Calculated properties

- Co2P (P-62m): PET-OMat-S (machine-learned potential) cell volume per atom 11 Å³/atom; vs experiment: Co2P (Pnma): volume = 10.92 Å³/atom (diffraction)
- ordered Si₀.₅Sn₀.₂₅Ge₀.₂₅ (P-4m2, No. 115): r2SCAN cell volume per atom 24 Å³/atom
- Ta₃Nb₃Fe₇ (R3m, No. 160): r2SCAN (remark: doubtful) cell volume per atom 14 Å³/atom
- ordered SnS₀.₅Se₁.₅ (Cm, No. 8): r2SCAN+D3(BJ) cell volume per atom 25 Å³/atom
- TaTi3Zn2Si2 (Fmm2): MACE-MPA-0 (machine-learned potential) cell volume per atom 15 Å³/atom
- ordered Sn₀.₅Ge₀.₅O₂ (I4₁md, No. 109): rigid-ion Morse (force field) cell volume per atom 11 Å³/atom
- L10 NiPt (P4/mmm): MEAM (force field) cell volume per atom 13 Å³/atom
- ordered HgS₀.₂₅Te₀.₇₅ (Fmm2, No. 42): PBE+D3(BJ) cell volume per atom 32 Å³/atom
- Rb₄IrAuC₄ (P-3m1, No. 164): PBE cell volume per atom 28 Å³/atom
- CaMg2Bi2 (P-3m1): PET-OMat-S+D3(BJ) (machine-learned potential) cell volume per atom 29 Å³/atom; vs experiment: volume = 29.76 Å³/atom (diffraction)
- Ta₂W₂CN₃ (Fmm2, No. 42): PBE cell volume per atom 11 Å³/atom
- Tl₃AsSe₃ (R3m, No. 160): LAK cell volume per atom 33 Å³/atom; vs experiment: volume = 28.50 Å³/atom (diffraction)
- Sc₂PBr₂Cl (Pmmm, No. 47): PET-MAD-S 1.6 (machine-learned potential) cell volume per atom 25 Å³/atom
- ordered Si₀.₅Ge₀.₅C (P-4m2, No. 115): r2SCAN cell volume per atom 11 Å³/atom
- TiFeS₂ (P-3m1, No. 164): PBE cell volume per atom 15 Å³/atom
- Rb₅H₄Cl (I4/mmm, No. 139): PET-OMat-S (machine-learned potential) cell volume per atom 35 Å³/atom
- ZnSe: PBE cell volume per atom 24 Å³/atom; vs experiment: volume = 22.76 Å³/atom (diffraction)
- Ta₄Fe₄Bi₃Sb (P-43m, No. 215): r2SCAN cell volume per atom 18 Å³/atom
- Y₃AlN₄ (P-43m, No. 215): PBEsol cell volume per atom 16 Å³/atom
- Ag₃In₂ (R-3m, No. 166): PBE cell volume per atom 21 Å³/atom
- ordered CdTe₀.₇₅S₀.₂₅ (P-43m, No. 215): PET-OMat-S (machine-learned potential) cell volume per atom 34 Å³/atom
- ordered SrSe₀.₅S₀.₅ (P4/mmm, No. 123): PBE cell volume per atom 30 Å³/atom
- Al₂Co (P-3m1, No. 164): PET-OMat-S (machine-learned potential) cell volume per atom 14 Å³/atom
- ordered NiAl₁.₅In₁.₅ (P2/m, No. 10): PET-OMat-S (machine-learned potential) cell volume per atom 18 Å³/atom